Compound  Symmetry  System  Functional  Remark  net spin moment [μB per atom]  experiment
NbCu2  Fd-3m, No. 227  -  HSE12  -  0.55  -
LaCrO4  I41/a, No. 88  -  DFT-r2SCAN  -  0.17  -
YFeB  P4/nmm  at 16 GPa  DFT-PBEsol  -  0.00  -
YCr2Ga2  I4/mmm, No. 139  -  DFT-PBEsol  -  0.00  -
RbFeF6  R-3  on the lattice of KFeF6  DFT-HSE06  -  0.38  -
cubic KMnCl3  -  -1% equibiaxial strain in (111)  HISS  -  0.00  -
SmSb2O4Cl  P4/mmm, No. 123  -  DFT-PBEsol  -  0.62  -
Ca2MnBr6  R-3, No. 148  -  DFT (LDA)  -  0.56  -
α-NiMoO4  C2/m, No. 12  +2.4% biaxial strain in (100), no Poisson relaxation  DFT-r2SCAN  -  0.33  -
EuMg5  Cmmm, No. 65  -  DFT-PBEsol  not the ground state  1.20  -
MnPt4Li3  Pmmm, No. 47  -  DFT-PBEsol  -  0.51  -
FeCo2Sn  P4/mmm, No. 123  +1.6% biaxial strain in (001), no Poisson relaxation  DFT-PBEsol  -  1.34  FeCo2Sn (Fm-3m): saturation moment per atom 1.295 μB (film, 5 K, magnetometry)
CuSnGeO5  C2/c, No. 15  lattice parameters set to CdSnGeO5 values  DFT-r2SCAN  -  0.12  -
Ru2Co11NiZn2  I4/mmm  -  DFT-r2SCAN  -  1.44  -
BaLaFe2O5  P4/mmm, No. 123  FM  DFT-HSE06  -  1.00  -
MgFeSn  P4/nmm, No. 129  parallel spin alignment  BLYP  -  0.79  -
VAu5Ag2  I4/mmm  -  DFT (LDA)  -  0.29  -
Nb2RuIrO8  Imm2  -  TM  -  0.08  -
Ba2UMnS6  Fm-3m, No. 225  -  DFT-r2SCAN  -  0.50  -
HfCr4Al3  P4/mmm, No. 123  -  DFT-HSE06  doubtful: it relaxed to a cell whose proportions differ from the given one's by over 8%  1.57  -
Pt6Mn5Fe  C2/m, No. 12  -  DFT-HSE06  -  2.25  -
Ni2Co4Pd  R3m, No. 160  -  DFT-PBEsol  -  1.18  -
BaCrPO6  P312, No. 149  -  DFT-r2SCAN  -  0.11  -
MnB2  P6/mmm  +1.2% uniaxial strain along [0001]  DFT-HSE06  -  0.00  unstrained MnB2 (AlB2 type, P6/mmm): saturation moment per atom 0.0633 μB
Cu5Co3Ni6  Cm  -  DFT-PBEsol  -  0.54  -
La2Co4GeSb3  P-4m2, No. 115  -  r2SCAN+SOC  -  0.20  -
FeIr2Co  Pmmn, No. 59  -  WC  -  0.55  -
LiLa2FeO6  R-3, No. 148  [0001] axis strained by +1.5%, remaining dimensions unchanged  WC  not the ground state  0.30  -
ReCo2Ge  Fm-3m  on the lattice of MnCo2Ge  DFT-r2SCAN  -  1.18  -
Co3Cu2AgIn2  R3m, No. 160  -  BEEF-vdW  -  0.37  -
MnCl2  P4/nbm, No. 125  -  optB88-vdW  -  0.00  -
NpAsS  P4/nmm  +0.5% biaxial strain in the (001) plane  DFT-r2SCAN  -  1.27  -